Computed values

We ran DFT (PBE) on CoPdSi2 (P21, monoclinic) (ε_biax = -0.8% in the (001) plane) and found that its volume is 12.5 Å³ per atom.

When ordered GaSb0.75P0.25 (P-43m, cubic) is calculated with r2SCAN meta-GGA, the volume is 26.5 Å³ per atom.

We ran revPBE on SnO2 (P42/nmc, tetragonal) and found that its volume is 12.2 Å³ per atom. In experiments on SnO2 (P42/mnm), the volume is 11.92 Å³/atom (diffraction).

We ran PBE+D3(BJ) on ordered MoS0.5Se1.5 (P-3m1, trigonal) (P-3m1 ordered phase, 20% dissimilar pairs) and found that its volume is 19.1 Å³ per atom.

We ran r2SCAN+D3(BJ) on InGa4AlP6 (R3) (-1% biaxial strain in the (0001) plane) and found that its volume is 20.5 Å³ per atom.

When SnGe2SiO8 (P3) (at 10 GPa) is calculated with rigid-ion Morse (force field), the volume is 16.7 Å³ per atom.

We ran PET-MAD-S 1.6 (machine-learned potential) on Ag11CuSn4 (Pmm2) and found that its volume is 18.5 Å³ per atom.

We ran GFN1-xTB (tight binding) on 2H-NbSe2 (P63/mmc) (+0.5% biaxial strain in the (0001) plane) (remark: doubtful: it relaxed to a cell whose proportions differ from the given one's by over 8%) and found that its volume is 17.6 Å³ per atom. When unstrained NbSe2 (P63/mmc) is measured, the volume is 21.44 Å³/atom (diffraction).

We ran PET-OMat-S (machine-learned potential) on Li2VSe2 (P-4m2, tetragonal) (P-4m2 ordered phase, 33% dissimilar pairs) and found that its volume is 20.3 Å³ per atom.

We ran DFT (PBEsol) on SnZnO2 (P3m1, trigonal) and found that its volume is 14.8 Å³ per atom.

When Mg2CoZnO4 (P4mm, tetragonal) is calculated with DFT (PBEsol) (remark: not the ground state), the volume is 9.4 Å³ per atom.

We ran r2SCAN meta-GGA on simple cubic Bi and found that its volume is 34.5 Å³ per atom. When Bi (R-3m) is measured, the volume is 35.07 Å³/atom (78 K, diffraction).

When Ru3Ni (Cmc21, orthorhombic) (under uniaxial strain of -2% in the [001] direction) is calculated with DFT (PBE), the volume is 13.0 Å³ per atom.

We ran SevenNet-0 (machine-learned potential) on ζ-Nb2O5 and found that its volume is 12.7 Å³ per atom. In the lab, it shows a volume of 11.91 Å³/atom (diffraction).

When purple gold (Al2Au) is calculated with DFT-LDA, the volume is 17.6 Å³ per atom. As measured, it has a volume of 18.00 Å³/atom (diffraction).

When Cr4MnFeB4 (P4/m, tetragonal) is calculated with SevenNet-l3i5 (machine-learned potential), the volume is 8.9 Å³ per atom.

We ran r2SCAN meta-GGA on Zr4AlInN2 (P-6m2, hexagonal) and found that its volume is 16.9 Å³ per atom.

When antiperovskite Ti3InC (Pm-3m, cubic) is calculated with DFT (PBEsol), the volume is 14.8 Å³ per atom.

We ran MACE-MPA-0 (machine-learned potential) on SiHfCN (P4/mmm, tetragonal) and found that its volume is 10.9 Å³ per atom.

When NbSiC2 (P63mc, hexagonal) is calculated with r2SCAN meta-GGA, the volume is 12.3 Å³ per atom.

We ran DFT-LDA on CdHgSeTe (R3m, rhombohedral) (under 2 GPa) and found that its volume is 29.6 Å³ per atom.

We ran WC on Si3Ge2Sn (P3m1, trigonal) and found that its volume is 23.1 Å³ per atom.

We ran DFT (PBE) on Ta2W3MoN6 (Amm2, orthorhombic) (under uniaxial strain of +4.5% in the [010] direction) and found that its volume is 10.8 Å³ per atom.

When Sr2LaNbO6 (Pmm2, orthorhombic) (ε_biax = +1.5% in the (001) plane) is calculated with DFT (PBEsol), the volume is 17.3 Å³ per atom.